Simulation summary

Crystal, Symmetry, lab value, Method, Remark, Result
Ba3IrO6, "C2/m, no. 12", -, HSE06, -, highest Γ-point phonon frequency without LO–TO splitting (HSE06) 748 cm-1; integrated molar absorption coefficient of the strongest IR line at the HSE06 level 2281 km/mol per formula unit; HSE06 total integrated infrared absorption intensity per unit volume 65.90 km/mol per Å³; fraction of the total IR intensity in the strongest line (HSE06) 21 %; HSE06 frequency of the most intense IR mode 523 cm-1
Cu3ScGa2O6, "C2/m, no. 12", -, HSE06, -, highest Γ-point phonon frequency without LO–TO splitting (HSE06) 717 cm-1; integrated molar absorption coefficient of the strongest IR line at the HSE06 level 2379 km/mol per formula unit; HSE06 total integrated infrared absorption intensity per unit volume 51.57 km/mol per Å³; fraction of the total IR intensity in the strongest line (HSE06) 33 %; HSE06 frequency of the most intense IR mode 363 cm-1
Sr2AgInP2H2, "Pccm, no. 49", -, HSE06, -, highest Γ-point phonon frequency without LO–TO splitting (HSE06) 951 cm-1; integrated molar absorption coefficient of the strongest IR line at the HSE06 level 5085 km/mol per formula unit; HSE06 total integrated infrared absorption intensity per unit volume 78.16 km/mol per Å³; fraction of the total IR intensity in the strongest line (HSE06) 41 %; HSE06 frequency of the most intense IR mode 846 cm-1
pyrite-type RuS2, Pa-3, -, HSE06, -, highest Γ-point phonon frequency without LO–TO splitting (HSE06) 467 cm-1; integrated molar absorption coefficient of the strongest IR line at the HSE06 level 579 km/mol per formula unit; HSE06 total integrated infrared absorption intensity per unit volume 15.87 km/mol per Å³; fraction of the total IR intensity in the strongest line (HSE06) 83 %; HSE06 frequency of the most intense IR mode 397 cm-1
Ba3NiO4, R-3, -, HSE06, -, highest Γ-point phonon frequency without LO–TO splitting (HSE06) 600 cm-1; HSE06 Raman efficiency of the most intense line above 50 cm⁻¹ 51.5 10⁻⁹ per cm and steradian; sum of HSE06 scattering efficiencies of all Raman peaks above 50 cm⁻¹ excluding longitudinal optical phonons 170.0 10⁻⁹ per cm and steradian; fraction of the total integrated Raman intensity in the strongest peak (HSE06) 30 %
MgAl2S4, R-3m, -, HSE06+D3, -, highest Γ-point phonon frequency without LO–TO splitting (HSE06) 614 cm-1; fraction of the total IR intensity in the strongest line (HSE06) 50 %; integrated molar absorption coefficient of the strongest IR line at the HSE06 level 1581 km/mol per formula unit; HSE06 total integrated infrared absorption intensity per unit volume 22.93 km/mol per Å³; HSE06 frequency of the most intense IR mode 379 cm-1
AgHg2AlTe4, "I-42m, no. 121", -, HSE06, -, highest Γ-point phonon frequency without LO–TO splitting (HSE06) 300 cm-1; integrated molar absorption coefficient of the strongest IR line at the HSE06 level 505 km/mol per formula unit; HSE06 total integrated infrared absorption intensity per unit volume 5.57 km/mol per Å³; fraction of the total IR intensity in the strongest line (HSE06) 34 %; HSE06 frequency of the most intense IR mode 300 cm-1
KAgF3, "Pnma, no. 62", "highest zone-centre phonon 464 cm⁻¹ (powder, 123 K, Raman)", HSE06, -, highest Γ-point phonon frequency without LO–TO splitting (HSE06) 446 cm-1
Mg6ZrS8, "Fm-3m, no. 225", -, HSE06, -, highest Γ-point phonon frequency without LO–TO splitting (HSE06) 360 cm-1; integrated molar absorption coefficient of the strongest IR line at the HSE06 level 7129 km/mol per formula unit; HSE06 total integrated infrared absorption intensity per unit volume 30.05 km/mol per Å³; fraction of the total IR intensity in the strongest line (HSE06) 84 %; HSE06 frequency of the most intense IR mode 221 cm-1
BeGeN2, "Pna21, no. 33", -, HSE06, -, highest Γ-point phonon frequency without LO–TO splitting (HSE06) 839 cm-1; integrated molar absorption coefficient of the strongest IR line at the HSE06 level 861 km/mol per formula unit; HSE06 total integrated infrared absorption intensity per unit volume 107.26 km/mol per Å³; fraction of the total IR intensity in the strongest line (HSE06) 22 %
orthorhombic YF3, "Pnma, no. 62", "highest zone-centre phonon 514 cm⁻¹ (295 K, polarized Raman)", HSE06+D3, -, highest Γ-point phonon frequency without LO–TO splitting (HSE06) 518 cm-1; fraction of the total IR intensity in the strongest line (HSE06) 21 %; integrated molar absorption coefficient of the strongest IR line at the HSE06 level 274 km/mol per formula unit; HSE06 total integrated infrared absorption intensity per unit volume 27.01 km/mol per Å³; HSE06 frequency of the most intense IR mode 257 cm-1
B2O3, P212121, -, HSE06+D3, -, highest Γ-point phonon frequency without LO–TO splitting (HSE06) 1553 cm-1; fraction of the total IR intensity in the strongest line (HSE06) 32 %; integrated molar absorption coefficient of the strongest IR line at the HSE06 level 1632 km/mol per formula unit; HSE06 total integrated infrared absorption intensity per unit volume 81.50 km/mol per Å³; HSE06 frequency of the most intense IR mode 1288 cm-1
wurtz-stannite Cu2CdSiS4, -, -, HSE06, -, highest Γ-point phonon frequency without LO–TO splitting (HSE06) 531 cm-1; integrated molar absorption coefficient of the strongest IR line at the HSE06 level 546 km/mol per formula unit; HSE06 total integrated infrared absorption intensity per unit volume 14.22 km/mol per Å³; fraction of the total IR intensity in the strongest line (HSE06) 25 %; HSE06 frequency of the most intense IR mode 499 cm-1
Co2RhS4, "Imma, no. 74", -, HSE06, -, highest Γ-point phonon frequency without LO–TO splitting (HSE06) 410 cm-1; integrated molar absorption coefficient of the strongest IR line at the HSE06 level 160 km/mol per formula unit; HSE06 total integrated infrared absorption intensity per unit volume 5.08 km/mol per Å³; fraction of the total IR intensity in the strongest line (HSE06) 27 %; HSE06 frequency of the most intense IR mode 389 cm-1
MoSe2, "P63/mmc, no. 194", "MoSe2 (bilayer, P63/mmc): highest zone-centre phonon 354 cm⁻¹ (few layers, 2 layers, 4 K, near-resonant Raman)", HSE06+D3, -, highest Γ-point phonon frequency without LO–TO splitting (HSE06) 379 cm-1; fraction of the total IR intensity in the strongest line (HSE06) 87 %; integrated molar absorption coefficient of the strongest IR line at the HSE06 level 120 km/mol per formula unit; HSE06 total integrated infrared absorption intensity per unit volume 2.46 km/mol per Å³; HSE06 frequency of the most intense IR mode 305 cm-1
orthorhombic CuGeO3, Pmma, "highest zone-centre phonon 890.9 cm⁻¹ (orthorhombic, non-dimerized, single crystal, inelastic neutron scattering)", HSE06, relaxed again to an a axis 10% longer than its try's, highest Γ-point phonon frequency without LO–TO splitting (HSE06) 896 cm-1; integrated molar absorption coefficient of the strongest IR line at the HSE06 level 640 km/mol per formula unit; HSE06 total integrated infrared absorption intensity per unit volume 36.90 km/mol per Å³; fraction of the total IR intensity in the strongest line (HSE06) 26 %
NaCoPtO4, P4122, -, HSE06, -, highest Γ-point phonon frequency without LO–TO splitting (HSE06) 678 cm-1; integrated molar absorption coefficient of the strongest IR line at the HSE06 level 1336 km/mol per formula unit; HSE06 total integrated infrared absorption intensity per unit volume 44.39 km/mol per Å³; fraction of the total IR intensity in the strongest line (HSE06) 39 %; HSE06 frequency of the most intense IR mode 537 cm-1
MnS, "P63/mmc, no. 194", "MnS (rock salt, Fm-3m): highest zone-centre phonon 185 cm⁻¹ (infrared reflectance)", HSE06, -, highest Γ-point phonon frequency without LO–TO splitting (HSE06) 297 cm-1; integrated molar absorption coefficient of the strongest IR line at the HSE06 level 637 km/mol per formula unit; HSE06 total integrated infrared absorption intensity per unit volume 27.18 km/mol per Å³; fraction of the total IR intensity in the strongest line (HSE06) 67 %; HSE06 frequency of the most intense IR mode 188 cm-1
NaSnF3, "Pnma, no. 62", -, HSE06, -, highest Γ-point phonon frequency without LO–TO splitting (HSE06) 455 cm-1
MgTiO2F2, "Cmmm, no. 65", -, HSE06, -, highest Γ-point phonon frequency without LO–TO splitting (HSE06) 751 cm-1
Cu2ZnBSe3Br, Pmn21, -, HSE06, -, highest Γ-point phonon frequency without LO–TO splitting (HSE06) 747 cm-1; integrated molar absorption coefficient of the strongest IR line at the HSE06 level 766 km/mol per formula unit; HSE06 total integrated infrared absorption intensity per unit volume 10.76 km/mol per Å³; fraction of the total IR intensity in the strongest line (HSE06) 43 %; HSE06 frequency of the most intense IR mode 677 cm-1
Sr2AgInAs2H2, "P-4m2, no. 115", -, HSE06, -, highest Γ-point phonon frequency without LO–TO splitting (HSE06) 860 cm-1; integrated molar absorption coefficient of the strongest IR line at the HSE06 level 6261 km/mol per formula unit; HSE06 total integrated infrared absorption intensity per unit volume 83.25 km/mol per Å³; fraction of the total IR intensity in the strongest line (HSE06) 46 %
LuCuO2, "R-3m, no. 166", -, HSE06, -, highest Γ-point phonon frequency without LO–TO splitting (HSE06) 683 cm-1; integrated molar absorption coefficient of the strongest IR line at the HSE06 level 1238 km/mol per formula unit; HSE06 total integrated infrared absorption intensity per unit volume 33.80 km/mol per Å³; fraction of the total IR intensity in the strongest line (HSE06) 62 %; HSE06 frequency of the most intense IR mode 316 cm-1
Rb3BSe3, "P63/m, no. 176", -, HSE06, -, highest Γ-point phonon frequency without LO–TO splitting (HSE06) 698 cm-1; integrated molar absorption coefficient of the strongest IR line at the HSE06 level 1037 km/mol per formula unit; HSE06 total integrated infrared absorption intensity per unit volume 5.06 km/mol per Å³; fraction of the total IR intensity in the strongest line (HSE06) 77 %; HSE06 frequency of the most intense IR mode 698 cm-1